Calculated properties

When AlBe3CuO5 (R3m) (temperature: 300, grain: 20) is calculated with r²SCAN+U, the c-axis lattice thermal conductivity at 300 K from the Boltzmann transport equation with r2SCAN+U is 34.07 W/(m K).
We ran r²SCAN+U on TaCuO3 (C2/m) (temperature: 300) and found that its c-axis lattice thermal conductivity at 300 K from the Boltzmann transport equation with r2SCAN+U is 3.35 W/(m K).
We ran r²SCAN+U on 2H-CuYO2 (P6_3/mmc) (temperature: 300) and found that its c-axis lattice thermal conductivity at 300 K from the Boltzmann transport equation with r2SCAN+U is 28.18 W/(m K).
We ran r²SCAN+U on HfMgCu2O4 (Pnnm) (temperature: 300) and found that its c-axis lattice thermal conductivity at 300 K from the Boltzmann transport equation with r2SCAN+U is 9.05 W/(m K).
When TiMgCu2O4 (P2/m) (temperature: 300) is calculated with r²SCAN+U, the c-axis lattice thermal conductivity at 300 K from the Boltzmann transport equation with r2SCAN+U is 12.61 W/(m K).
When CuNaO2 (Cmcm) (temperature: 300) is calculated with r²SCAN+U, the c-axis lattice thermal conductivity at 300 K from the Boltzmann transport equation with r2SCAN+U is 16.33 W/(m K).
We ran r²SCAN+U on Tl2TiO3 (Pnma) (temperature: 300) and found that its c-axis lattice thermal conductivity at 300 K from the Boltzmann transport equation with r2SCAN+U is 0.88 W/(m K).
We ran r²SCAN+U on TaV2O10P (P4/n) (temperature: 300) and found that its c-axis lattice thermal conductivity at 300 K from the Boltzmann transport equation with r2SCAN+U is 1.71 W/(m K).
When anatase TiO2 (I41/amd) (temperature: 300) is calculated with r²SCAN+U, the c-axis lattice thermal conductivity at 300 K from the Boltzmann transport equation with r2SCAN+U is 7.11 W/(m K). Measurements on TiO2 (I41/amd) find a thermal conductivity of 4.3 W/(m K) (film, 345 nm, along c, 295 K, time-domain thermoreflectance).
When V2O5 (C2/m) (temperature: 300) is calculated with r²SCAN+U+rVV10, the c-axis lattice thermal conductivity at 300 K from the Boltzmann transport equation with r2SCAN+U is 3.96 W/(m K). Measurements on V2O5 (Pmmn) find a thermal conductivity of 4.4 W/(m K) (298 K).
When NiMgO3 (R-3) (temperature: 300) is calculated with r²SCAN+U, the c-axis lattice thermal conductivity at 300 K from the Boltzmann transport equation with r2SCAN+U is 18.83 W/(m K) and the Δκ_lat/κ_lat on full isotopic enrichment of every element (r2SCAN+U, 300 K) is 2.7 %.
When AlCo4LiO8 (F-43m) (temperature: 300, grain: 20) is calculated with r²SCAN+U, the c-axis lattice thermal conductivity at 300 K from the Boltzmann transport equation with r2SCAN+U is 77.52 W/(m K).
When Ni3Hg2O8 (C2/m) (temperature: 300) is calculated with r²SCAN+U+rVV10, the c-axis lattice thermal conductivity at 300 K from the Boltzmann transport equation with r2SCAN+U is 9.19 W/(m K).
We ran r²SCAN+U on V2ZnK2O7 (P-42_1m) (temperature: 300) and found that its c-axis lattice thermal conductivity at 300 K from the Boltzmann transport equation with r2SCAN+U is 0.64 W/(m K).
We ran r²SCAN+U on Mo6ScLa7O30 (R-3) (temperature: 300) and found that its c-axis lattice thermal conductivity at 300 K from the Boltzmann transport equation with r2SCAN+U is 2.24 W/(m K).
When NiO2 (Pnma) (temperature: 300) is calculated with r²SCAN+U, the c-axis lattice thermal conductivity at 300 K from the Boltzmann transport equation with r2SCAN+U is 143.86 W/(m K).
When WCaRa2O6 (Fm-3m) (temperature: 300) is calculated with r²SCAN+U, the c-axis lattice thermal conductivity at 300 K from the Boltzmann transport equation with r2SCAN+U is 3.78 W/(m K).
When RbNi2GaO6 (C2/m) (temperature: 300) is calculated with r²SCAN+U, the c-axis lattice thermal conductivity at 300 K from the Boltzmann transport equation with r2SCAN+U is 2.68 W/(m K).
When Tb2Ni2O7 (Fd-3m) (temperature: 300, grain: 50) is calculated with r²SCAN+U, the c-axis lattice thermal conductivity at 300 K from the Boltzmann transport equation with r2SCAN+U is 8.76 W/(m K) and the ratio of polycrystalline (50 nm grains) to single-crystal lattice thermal conductivity at 300 K in r2SCAN+U is 43 %.